* LiFeI4 (space group P-42c): r2SCAN+rVV10 largest atomic magnetic moment 3.71 μB, J_s 0.00 T, energy of the lowest non-ferromagnetic order relative to the ferromagnetic state -15 meV per magnetic atom
* CePd2Al3 (space group P6/mmm): r²SCAN largest atomic magnetic moment 0.86 μB, J_s 0.00 T, abs((N_↑ − N_↓)/(N_↑ + N_↓)) at E_F 0.0 %, energy of the lowest non-ferromagnetic order relative to the ferromagnetic state -6 meV per magnetic atom; vs expt.: ordered moment 0.38 μB (for Ce, neutron diffraction)
* LiCo3FeS5 (space group P1): r2SCANh largest atomic magnetic moment 3.71 μB, J_s 0.06 T
* Fe5Ti2O10 (space group P1): r2SCAN+U largest atomic magnetic moment 3.89 μB, J_s 0.00 T, energy of the lowest non-ferromagnetic order relative to the ferromagnetic state -64 meV per magnetic atom
* MnHfN2 (space group P3m1): r2SCAN+rVV10 largest atomic magnetic moment 3.59 μB, J_s 0.00 T, energy of the lowest non-ferromagnetic order relative to the ferromagnetic state -350.1 meV per magnetic atom
* Hf8MnPd3 (space group P4/mmm): r²SCAN (remark: the magnetic order is undecided) largest atomic magnetic moment 3.81 μB, J_s 0.00 T, abs((N_↑ − N_↓)/(N_↑ + N_↓)) at E_F 0.0 %, energy of the lowest non-ferromagnetic order relative to the ferromagnetic state -3 meV per magnetic atom
* Sr2U2O7 (space group Pm): r2SCAN+U largest atomic magnetic moment 0.85 μB, J_s 0.00 T, energy of the lowest non-ferromagnetic order relative to the ferromagnetic state -1 meV per magnetic atom
* Ho2NiPt7 (space group Pmm2): r²SCAN (remark: 4f moments left out) largest atomic magnetic moment 1.28 μB, J_s 0.12 T, abs((N_↑ − N_↓)/(N_↑ + N_↓)) at E_F 14 %, energy of the lowest non-ferromagnetic order relative to the ferromagnetic state 26 meV per magnetic atom
* FeMoCl6 (space group P2): r2SCAN+U+rVV10 largest atomic magnetic moment 4.02 μB, J_s 0.13 T, energy of the lowest non-ferromagnetic order relative to the ferromagnetic state -75.3 meV per magnetic atom
* NbCoGe (space group Pnma): r²SCAN (remark: the magnetic order is undecided) largest atomic magnetic moment 0.55 μB, J_s 0.00 T, abs((N_↑ − N_↓)/(N_↑ + N_↓)) at E_F 0.0 %, energy of the lowest non-ferromagnetic order relative to the ferromagnetic state -2.2 meV per magnetic atom
* Ba2FeRuO6 (space group R-3m): r2SCAN+U largest atomic magnetic moment 3.96 μB, J_s 0.00 T, energy of the lowest non-ferromagnetic order relative to the ferromagnetic state -114 meV per magnetic atom
* BeMn2Si2O7 (space group P2_1): r2SCAN+U+rVV10 largest atomic magnetic moment 4.28 μB, J_s 0.00 T, energy of the lowest non-ferromagnetic order relative to the ferromagnetic state -2.7 meV per magnetic atom
* K2MnP (space group P4/nmm): GGA-PBE largest atomic magnetic moment 2.94 μB, J_s 0.00 T, abs((N_↑ − N_↓)/(N_↑ + N_↓)) at E_F 0.0 %, energy of the lowest non-ferromagnetic order relative to the ferromagnetic state -138 meV per magnetic atom
* Rb2MgVF6 (space group Fm-3m): r2SCAN+U (remark: the magnetic order is undecided) largest atomic magnetic moment 2.30 μB, J_s 0.25 T, energy of the lowest non-ferromagnetic order relative to the ferromagnetic state 0.0 meV per magnetic atom
* UBC (space group Cmcm): r²SCAN largest atomic magnetic moment 0.96 μB, J_s 0.00 T, abs((N_↑ − N_↓)/(N_↑ + N_↓)) at E_F 0.0 %, energy of the lowest non-ferromagnetic order relative to the ferromagnetic state -23 meV per magnetic atom
* Co3Sb4O6F6 (space group R3): r2SCAN+U largest atomic magnetic moment 2.63 μB, J_s 0.00 T, energy of the lowest non-ferromagnetic order relative to the ferromagnetic state -31 meV per magnetic atom
* Li2Mn3O6 (space group C2/m): r2SCAN+U largest atomic magnetic moment 3.25 μB, J_s 0.00 T, abs((N_↑ − N_↓)/(N_↑ + N_↓)) at E_F 0.0 %, energy of the lowest non-ferromagnetic order relative to the ferromagnetic state -6 meV per magnetic atom
* Ce3Pt2Sn3 (space group Cmcm): r²SCAN largest atomic magnetic moment 1.02 μB, J_s 0.00 T, abs((N_↑ − N_↓)/(N_↑ + N_↓)) at E_F 0.0 %, energy of the lowest non-ferromagnetic order relative to the ferromagnetic state -12 meV per magnetic atom
* TlMn3O6 (space group C2/m): r2SCAN+U largest atomic magnetic moment 3.33 μB, J_s 0.00 T, energy of the lowest non-ferromagnetic order relative to the ferromagnetic state -7.4 meV per magnetic atom
* Hg2MnTe3 (space group P3m1): r2SCAN+rVV10 largest atomic magnetic moment 4.36 μB, J_s 0.00 T, energy of the lowest non-ferromagnetic order relative to the ferromagnetic state -41 meV per magnetic atom
* EuRhAs (space group P6_3/mmc): r²SCAN largest atomic magnetic moment 6.71 μB, J_s 0.00 T, abs((N_↑ − N_↓)/(N_↑ + N_↓)) at E_F 0.0 %, energy of the lowest non-ferromagnetic order relative to the ferromagnetic state -18 meV per magnetic atom
* Mn2SbI (space group P-6m2): r2SCAN+rVV10 largest atomic magnetic moment 4.27 μB, J_s 0.00 T, energy of the lowest non-ferromagnetic order relative to the ferromagnetic state -140.3 meV per magnetic atom
* GdCuO2 (space group R-3m): GGA-PBE largest atomic magnetic moment 6.79 μB, J_s 0.00 T, energy of the lowest non-ferromagnetic order relative to the ferromagnetic state -6 meV per magnetic atom
* SrCo3O6 (space group P-31m): r²SCAN (remark: the magnetic order is undecided) largest atomic magnetic moment 0.34 μB, J_s 0.00 T, abs((N_↑ − N_↓)/(N_↑ + N_↓)) at E_F 0.0 %, energy of the lowest non-ferromagnetic order relative to the ferromagnetic state -1 meV per magnetic atom